First-principles data

Formula & Symmetry & Functional & Calculated VBM–CBM gap [eV] & expt. \\
\hline
Fe$_3$Co$_3$Ge$_2$ & P$\bar{4}$m2 & r2SCAN & 0.00 & - \\
Na$_5$Ru$_3$O$_{10}$ & C2/m & r2SCAN & 0.48 & - \\
CoZnGe & Imm2 & r2SCAN & 0.00 & - \\
CrSBr & Pmmn & HSE06 & 1.78 & optical gap = 1.34 eV (295 K, exciton resonance from polarised reflectance) \\
Ba2PbThO6 & Fm-3m & HSE06 & 3.96 & - \\
CuMg$_2$AlSe$_4$ & I$\bar{4}$2m & HSE06 & 2.72 & - \\
ZrTa$_2$Os$_2$Ir & Cmmm & r2SCAN & 0.00 & - \\
Cs$_2$KAu$_3$P$_2$ & R$\bar{3}$m & HSEsol & 1.77 & - \\